Lattice constant a: calculated and measured

CeVO4 (I41/amd). Experiment gives 7.4 Å (diffraction), 7.398 Å, 7.399 Å (300 K, powder XRD) and 7.383 Å (zircon). Calculations give 7.371 Å with DFT (PBE), 7.188 Å with DFT-LDA, 7.399 Å with HSE06 hybrid DFT, 7.399 Å with PBE0 and 7.265 Å with DFT (PBEsol).

alpha-Fe2O3. In the lab it is 5.04 Å (hematite). Calculations give 5.096 Å with PBE+U, 5.028 Å with PBE0, 4.92 Å with DFT (PBEsol), 5.007 Å with DFT (PBE) and 4.648 Å with DFT-LDA.

Hf5GaSn3 (P63/mcm). Measurements give 8.556 Å (single crystal, single-crystal X-ray diffraction). Calculations give 8.538 Å with DFT (PBEsol).

Eu2Cu6P5 (I4/mmm). In the lab it is 4.074 Å (293 K, diffraction). Calculations give 4.077 Å with PBE+U.

LiSbF6 (R-3). Experiment gives 5.18 Å (rhombohedral, single crystal, single-crystal X-ray diffraction). Calculations give 5.177 Å with DFT (PBEsol).

L21 Ni2HfAl. Measurements give 6.08 Å. Calculations give 6.042 Å with r2SCAN meta-GGA, 6.053 Å with PBE0, 6.095 Å with DFT (PBE), 6.017 Å with DFT (PBEsol) and 5.962 Å with DFT-LDA.

YMo6S8 (R-3). Experiment gives 9.08 Å (rhombohedral, hexagonal axes). Calculations give 8.901 Å with DFT-LDA.

K2NiF4-type K2CoF4 (I4/mmm). In the lab it is 4.074 Å (tetragonal) and 4.073 Å (K2NiF4 type). Calculations give 4.049 Å with r2SCAN meta-GGA and 4.019 Å with DFT (PBEsol).

2H-GaS. In the lab it is 3.585 Å (hP8). Calculations give 3.536 Å with DFT-LDA, 3.63 Å with DFT (PBE), 3.568 Å with DFT (PBEsol), 3.599 Å with HSE06 hybrid DFT and 3.596 Å with PBE0.

Na10EuSn12 (I-43m). In the lab it is 11.219 Å (diffraction). Calculations give 11.33 Å with PBE+U.

Heusler ScPd2Sn (Fm-3m). Experiment gives 6.502 Å (polycrystal, powder X-ray diffraction), 6.503 Å (diffraction) and 6.509 Å (powder X-ray diffraction). Calculations give 6.539 Å with r2SCAN meta-GGA and 6.496 Å with DFT (PBEsol).

C5N4 (R3c). Experiment gives 9.062 Å. Calculations give 8.983 Å with HSE06+D3 and 8.709 Å with r²SCAN+D3(BJ).